Within optB86b-vdW, HgCl [I4/mmm] is found to have a V/N of 27.6 Å³ per atom. In experiments on HgCl (I4/mmm), the volume is 27.35 Å³/atom (diffraction).

Within MS2, V3LiO8 [P21/m] is found to have a V/N of 11.2 Å³ per atom. In the lab, it shows a volume of 11.48 Å³/atom (diffraction).

Within LAK, rhombohedral B4C is found to have a V/N of 7.5 Å³ per atom.

Within BLYP, γ′-Fe4N [Pm-3m] is found to have a V/N of 11.4 Å³ per atom. When Fe4N (P-43m) is measured, the volume is 10.89 Å³/atom (diffraction).

bcc Fe [Im-3m] was studied in AM05, where its V/N equals 10.8 Å³ per atom. Measurements on it find a volume of 11.78 Å³/atom (298 K, diffraction).

Within r2SCANh, Al2Fe3Si4 [Cmcm] is found to have a V/N of 12.0 Å³ per atom. Measurements on it find a volume of 12.81 Å³/atom (293 K, diffraction).

Within PBEsol, Mo2C [Pbcn] is found to have a V/N of 12.2 Å³ per atom.

ZrS3 [P21/m] was studied in r2SCANh, where its V/N equals 21.6 Å³ per atom.

rutile TiO2 [P42/mnm] was studied in AM05, where its V/N equals 10.3 Å³ per atom. Experiment gives it a volume of 10.39 Å³/atom (diffraction).

Within vdW-DF3-opt2, GdK3F6 [P21/c] is found to have a V/N of 18.8 Å³ per atom.

Within r2SCAN+rVV10, rutile-type NiF2 is found to have a V/N of 10.9 Å³ per atom. Experiment gives it a volume of 11.12 Å³/atom (diffraction).

AlBr3 [P21/c] was studied in r2SCAN, where its V/N equals 35.5 Å³ per atom. When it is measured, the volume is 34.16 Å³/atom (293 K, diffraction).

Na2Ti3O7 [P21/m] was studied in MACE-MPA-0 (a learned potential that was trained on PBE), at its own relaxed structure and not DFT's, where its V/N equals 12.5 Å³ per atom. Experiment gives it a volume of 12.16 Å³/atom (diffraction).

Within HSE06+D3, GaLiO2 [Pna21] is found to have a V/N of 10.4 Å³ per atom. When GaLiO2 (Pna21) is measured, the volume is 10.75 Å³/atom (diffraction).

VAlTe2O8 [P21/c] was studied in SCAN, where its V/N equals 12.9 Å³ per atom. When it is measured, the volume is 13.05 Å³/atom (298 K, diffraction).

Within B3LYP, alpha-VAg3O4 is found to have a V/N of 16.3 Å³ per atom. When it is measured, the volume is 14.58 Å³/atom (100 K, diffraction).